## tetragonal CsYIr4Si4 (space group P4/mmm, no. 123)
DFT-r2SCAN results
volume per atom: 20.4 Å3/atom

## In3RhS6 (space group Fdd2)
rev-vdW-DF2 results
net magnetization: 0.00 Bohr magnetons per atom

## monoclinic KNa10Al11O22 (space group Cm, no. 8)
DFT-r2SCAN results
net magnetization: 0.00 Bohr magnetons per atom

## Zn8Ga2O11 (space group P-3m1), (0001) surface
DFT-r2SCAN results
IP: 4.99 eV

## monoclinic La2MnNbO6 (10-1) (space group P2_1/c, no. 14)
DFT-r2SCAN results
E_surf: 1.02 J m-2

## monoclinic Si12O23 (space group P2, no. 3)
DFT-r2SCAN results
bulk modulus: 29 GPa

## hexagonal HfTiPd6 (space group P6_3/mmc, no. 194)
DFT-r2SCAN results
mass per unit volume: 11.74 g cm⁻³
ΔE vs. competing phases: 12 meV atom⁻¹
energy of cohesion: 5.21 eV/atom
N(E_F): 0.21 per eV per atom

## B11 TiAu (space group P4/nmm, no. 129)
DFT-r2SCAN results
volume per atom: 16.8 Å3/atom
experimental value: TiAu (Pm-3m): volume 17.23 Å³/atom (diffraction)

## (CO2)2(SO3) (space group P21), (102) surface
r2SCAN+rVV10 results
E_surf: 0.15 J m-2

## InSeCl (space group P21/c), Zn on In's site
the study of a defect (r2SCAN+rVV10, along one configuration coordinate) results
defect electron-phonon coupling strength (Huang-Rhys S): 39.4

## orthorhombic Ti2SnO6 (space group Imma, no. 74)
r2SCAN+U results
elastic shear modulus: 55 GPa
E: 149 GPa

## trigonal Cs2Mg2PtTiSb2O12 (space group P312, no. 149)
DFT-HSE06 results
theoretical direct band gap: 3.85 eV